First-principles data

DFT (PBEsol) run on V₂GeO₂, 2D form (remark: doubtful) finished: highest spin moment of any atom = 0.895 μ_B
EAM (force field) run on CoAl2 in P-3m1 (remark: doubtful: it relaxed to a cell whose proportions differ from the given one's by over 8%) finished: polycrystalline shear modulus in the Voigt-Reuss-Hill approximation = 43.67 GPa, Young's modulus (Voigt–Reuss–Hill average) = 113.4 GPa, elastic tensor component C11 = 156.2 GPa, elastic tensor component C12 = 65.09 GPa, elastic tensor component C13 = 57.72 GPa, elastic tensor component C33 = 168.7 GPa
PW91 run on PbSi₉ in I4̄m2 (remark: doubtful: the gap is so narrow that the bands may be crossed or inverted) finished: calculated minimum direct band gap = 0.084 eV
SevenNet-0 (machine-learned potential) run on Al₄Ni₂TaTi in Pmm2 (remark: doubtful: it relaxed to a cell whose proportions differ from the given one's by over 8%) finished: E_f = -0.4 eV per atom
r2SCAN+D3(BJ) run on B2 CsI finished: polycrystalline shear modulus in the Voigt-Reuss-Hill approximation = 8.42 GPa, Young's modulus (Voigt–Reuss–Hill average) = 20.87 GPa, elastic tensor component C11 = 25.61 GPa, elastic tensor component C12 = 7.22 GPa, elastic tensor component C44 = 7.94 GPa; vs experimental value: shear modulus = 7.2 GPa, Young's modulus = 18 GPa (cubic, polycrystal, 293 K), C11 = 27.4 GPa (at 4.2 K, on a single crystal), C12 = 6.7 GPa (300 K), C44 = 6.4 GPa (CsCl structure, 298 K, adiabatic)
DFT (PBE) run on ordered BaHf₀.₅Ti₀.₅O₃ in P4/mmm, pressure: 8 GPa finished: electron effective mass m* = 0.63 m_0
DFT-LDA run on Sb₂Te₃ in R3̄m finished: atomic volume = 31 A^3/atom; vs experimental value: volume = 31.24 Å³/atom (diffraction)
DFT-LDA run on ZnHgTe2 in R3m, -2% biaxial strain in the (0001) plane finished: lowest optical phonon frequency at Γ (imaginary shown as negative) = 25.62 1/cm